BiSbSeTe2, sheet, +1% biaxial strain in its plane
functional: HSEsol
calculated band gap: 1.0 eV

Cd1 Cu2 O4 Sn1 [P3̄m1], +3.6% [11̄00]/[112̄0] shear strain
functional: PBEsol
calculated band gap: 0.0 eV

A-lanthanum oxide
functional: GW (G₀W₀@PBE)
calculated band gap: 5.2 eV
experimental value: band gap = 6.0 eV

Al1 As3 In3 Sb1 [P3m1]
functional: HSE03
calculated band gap: 0.0 eV

Hf1 Se4 Zr1 [P3̄m1], +1.2% [11̄00]/[112̄0] shear strain
functional: r²SCAN
calculated band gap: 0.4 eV

Ge5 Sn3 [P3m1], -1.2% uniaxial deformation along [0001]
functional: PBE
calculated band gap: 0.0 eV

NaCl-type sodium iodide
functional: LDA
calculated band gap: 3.6 eV
experimental value: band gap = 5.86 eV

B4 Cr3 Ga1 [Pmmm], biaxially strained by +2.4% in the (001) plane
functional: PBE
calculated band gap: 0.0 eV

Cd2 S1 Se1 [P3m1], -0.75% uniaxial deformation along [0001]
functional: HSE06@PBE
calculated band gap: 1.5 eV

ZnHF [F-43m]
functional: PBEsol
calculated band gap: 1.9 eV

Br2 Li4 Se2 Sr1 [P4/mmm], -1.5% uniaxial deformation along [110]
functional: HSE06@PBE
calculated band gap: 3.7 eV

O6 Si2 Sn1 [C2], biaxially strained by -0.8% in the (001) plane
functional: HSE06@PBE
calculated band gap: 5.1 eV

Al1 In1 O5 Zn2 [P6₃/mmc], (0001) plane strained biaxially by +2%, remaining dimensions unchanged
functional: r2SCAN+rVV10
calculated band gap: 2.0 eV

Ca1 Na2 Se2 [Ibam]
functional: PBEsol
calculated band gap: 2.1 eV

Mn2 S2 Se1, 2D sheet, fixed Ti₂S₂Se cell
functional: PBEsol
calculated band gap: 0.0 eV

Mg1 O6 Si2 Zn1 [Cm], -1% uniaxial deformation along [010]
functional: PBEsol
calculated band gap: 3.4 eV

O6 Pb2 Sn1 Ti1 [P4/mmm]
functional: HSEsol
calculated band gap: 3.0 eV

GeSb2SeTe3 [R3m], -2.25% uniaxial strain along [11-20], other dimensions held
functional: rev-vdW-DF2
remark: doubtful: the gap is so narrow that the bands may be crossed or inverted
calculated band gap: 0.1 eV

C1 Ge1 Si2 [Pmn2₁], biaxially strained by -0.75% in the (001) plane
functional: GFN1-xTB (tight binding)
remark: doubtful: it relaxed to a cell whose proportions differ from the given one's by over 8%
calculated band gap: 0.0 eV

TaWCN [R3m], +3% uniaxial strain along [0001], other dimensions held
functional: PBE
calculated band gap: 0.0 eV

cubic rubidium nickel fluoride, fixed KNiF₃ cell
functional: RPBE
calculated band gap: 1.5 eV

Cd1 S1 Se3 Zn3 [R3m], +1% uniaxial deformation along [11̄00]
functional: PBE0@PBE
calculated band gap: 2.8 eV

Ag2ClBr [P3m1]
functional: GFN1-xTB (tight binding)
calculated band gap: 2.6 eV

O3 P1 Ti1, 2D sheet
functional: WC
calculated band gap: 0.0 eV

Mn1 Pt1 [P4/mmm], biaxially strained by +1% in the (110) plane
functional: optB88-vdW
remark: not the ground state
calculated band gap: 0.0 eV
experimental value: unstrained Mn1 Pt1 (P4/mmm): band gap = 0 eV (metallic, no gap)

SbMnO3 [I4mm]
functional: HSEsol
remark: doubtful: the step to a band edge, which was taken from another method's bands, may not hold here
calculated band gap: 1.9 eV

Ge1 O6 Si2 [C222], (100) plane strained biaxially by +2%, remaining dimensions unchanged
functional: PBEsol
calculated band gap: 4.3 eV

Cd5 O6 Zn1 [Cm]
functional: r²SCAN
calculated band gap: 0.2 eV
experimental value: Cd5 O6 Zn1 (alloy, Fm-3m): band gap = 1.09 eV (film, ARPES)

O4 Si1 Sn1 [Cc]
functional: HSE06
calculated band gap: 4.6 eV

Ru1 Si1 Zr1 [P6̄2m], +2.25% [11̄00]/[112̄0] shear strain
functional: PBEsol
calculated band gap: 0.0 eV
experimental value: unstrained Ru1 Si1 Zr1 (Fe2P type, P-62m): band gap = 0 eV (a metal, no gap)

Al1 Ga3 N4 [Pm], +3% [010]/[001] shear strain
functional: HSE06@PBE
calculated band gap: 3.7 eV
experimental value: Al1 Ga3 N4 (alloy, P63mc): band gap = 3.95 eV (film, 106 nm, 300 K, spectroscopic ellipsometry)

Al1 As2 In2 P1 [Cm]
functional: GW (G₀W₀@PBEsol)
calculated band gap: 1.0 eV